Calculated properties

When a sheet of ScSbSe2Te is calculated with DFT (PBEsol) (remark: doubtful), the E_vac − E_CBM is 4.08 eV.
When RbLiVO3 [Cmcm] is calculated with PBE+U, the lattice parameter a is 5.470 Å, the b lattice parameter is 12.88 Å and the unit cell dimension c is 5.420 Å.
When IrCo3Si4 (iridium cobalt silicide) [R3] is calculated with r2SCANh, the calculated E_g is 0.00 eV.
When ordered Ta1.5Nb1.5Sn [Pmm2] (uniaxial [100] strain of +2%, laterally clamped) is calculated with DFT-LDA, the DOS within ~0.2 eV of E_F is 1.262 states/eV per atom.
We ran PET-MAD-S 1.6 (machine-learned potential) on rock-salt LiCl ((001) biaxial strain, ε = +2%) and found that its strain energy is 2.600 meV per atom and its mean in-plane stress σ_∥ (positive = tensile) is 1.188 GPa.
We ran DFT (PBE) on LiMgP [P4/nmm] and found that its formation enthalpy is -0.65 eV atom⁻¹.
We ran PBE+D3(BJ) on ordered Hf0.8Zr0.2Se2 [P-3m1] ((0001) biaxial strain, ε = +2.4%) (remark: doubtful: the gap is so narrow that the bands may be inverted) and found that its harmonic mean of the directional hole effective masses is 0.411 m_e.
We ran PBE+D4 on MgCd2ZnO4 [Pm] (+1.6% biaxial strain in the (100) plane) and found that its harmonic mean of the directional hole effective masses is 0.388 m_e.
When LaRu3Pb2 [P6/mmm] is calculated with DFT (r2SCAN) (remark: doubtful: it includes the strain energy of another functional's geometry), the formation enthalpy is 0.13 eV atom⁻¹.
When ordered Ba0.5Ca0.5TiO3 [Amm2] is calculated with MACE-MPA-0 (machine-learned potential), the average volume per atom is 12.7 Å³/atom.
We ran DFT (r2SCAN) on InGa5P6 [Cm] and found that its harmonic mean of the directional hole effective masses is 0.273 m_e.
We ran HSEsol on α-MoTe2 (1 GPa) and found that its calculated minimum direct band gap is 1.499 eV. Measurements on MoTe2 (P63/mmc) at ambient pressure find a smallest direct gap of 1.06 eV (spectroscopic ellipsometry).